Ni₃PtFe₄ [C2/m, #12]; DFT-PBE; magnetic moment 1.63 μB per atom
hexagonal potassium bismuthide [P6₃/mmc, #194]; DFT-PBEsol (remark: doubtful); Poisson's ratio from the Hill-averaged bulk and shear moduli 0.283
Pb₃Sr [Pm-3m, #221], +1% biaxial strain in the (111) plane; DFT-PBEsol; N(E) within ~0.2 eV of EF 0.346 states/eV per atom; strain energy per atom 1.453 meV per atom; average of the two in-plane principal stresses (tension taken as positive) 0.793 GPa
Sr2HfZrO6 [Amm2]; DFT-PBE; electron effective mass m* 0.71 m0
Pb₂Cu₅Ag [Amm2, #38]; SevenNet-l3i5 (machine-learned potential); ΔHf 0.18 eV/atom
CuAg₂Co [Pmm2, #25], at 3 GPa; DFT-PBEsol; volume 13.7 Å^3/atom
Al₂ScLaO₆ [I-42m, #121]; DFT-r2SCAN; electron effective mass m* 1.28 m0
Mn₃CuLi₂O₈ [R-3m, #166]; DFT (LDA); maximum local spin moment 2.611 μB
Hf₂SrBaO₆ [P4/mmm, #123], at 5 GPa; revPBE; volume 14.4 Å^3/atom
W7Re [P-4m2]; GFN1-xTB (tight binding) (remark: without LO-TO splitting); ω_max(Γ) 367 cm^-1
Ga3AlAs2Sb2 [Pmm2]; HSE06@PBE; calculated minimum direct energy gap 0.755 eV
rhombohedral BaTiO3 [R3m], +2.4% biaxial strain in the (0001) plane, other dimensions held; rigid-ion Morse (force field) (remark: doubtful; without LO-TO splitting); ω_max(Γ) 615 cm^-1 [observed: unstrained BaTiO3 (R3m): highest zone-centre phonon = 522 cm⁻¹ (single crystal, Raman scattering)]